First-principles data

PtP2 (platinum phosphide) [Pa-3], in the PtAs2 lattice
functional: DFT (PBEsol)
VRH Poisson's ratio: 0.107
longitudinal wave velocity of the polycrystalline aggregate: 5.062 km/s
aggregate shear-wave velocity VS: 3.358 km/s
Debye temperature (elastic): 418.5 K

cubic PbHfO3 [Pm-3m], at p = 5 GPa
functional: DFT (PBE)
VRH Poisson's ratio: 0.280
longitudinal wave velocity of the polycrystalline aggregate: 5.497 km/s
aggregate shear-wave velocity VS: 3.040 km/s
Debye temperature (elastic): 420.2 K

rock-salt BaTe
functional: DFT (PBE)
VRH Poisson's ratio: 0.257
longitudinal wave velocity of the polycrystalline aggregate: 3.186 km/s
aggregate shear-wave velocity VS: 1.821 km/s
Debye temperature (elastic): 170.7 K

spinel Ge2SiN4
functional: DFT (PBEsol)
VRH Poisson's ratio: 0.199
empirically predicted hardness HV: 29.60 GPa
longitudinal wave velocity of the polycrystalline aggregate: 9.495 km/s
aggregate shear-wave velocity VS: 5.818 km/s
Debye temperature (elastic): 906.2 K

K2ReBr6 (potassium rhenium bromide) [Fm-3m], in the K2ReCl6 lattice
functional: DFT (r2SCAN)
VRH Poisson's ratio: 0.330
longitudinal wave velocity of the polycrystalline aggregate: 3.638 km/s
aggregate shear-wave velocity VS: 1.833 km/s
Debye temperature (elastic): 205.1 K

fcc Cd
functional: PBE+SOC
VRH Poisson's ratio: 0.444
experiment: Cd (P63/mmc): Poisson's ratio = 0.3 (293 K, isotropic solid)

diamond-cubic Sn
functional: DFT-LDA
VRH Poisson's ratio: 0.279
empirically predicted hardness HV: 3.554 GPa
longitudinal wave velocity of the polycrystalline aggregate: 3.637 km/s
aggregate shear-wave velocity VS: 2.013 km/s
Debye temperature (elastic): 206.2 K
experiment: Debye temperature = 210 K (gray); Sn (I41/amd): Vickers hardness = 0.0647 GPa (polycrystal, load 0.49 N, 298 K, Vickers microhardness), longitudinal speed of sound = 3380 m/s, or 3.38 km/s (293 K); Sn (beta (white tin), I41/amd): Poisson's ratio = 0.33; Sn (β-Sn (white), I41/amd): transverse speed of sound = 1650 m/s (293 K)

L12 YAl3 [Pm-3m]
functional: DFT (PBEsol)
VRH Poisson's ratio: 0.183
longitudinal wave velocity of the polycrystalline aggregate: 6.712 km/s
aggregate shear-wave velocity VS: 4.181 km/s
Debye temperature (elastic): 515.8 K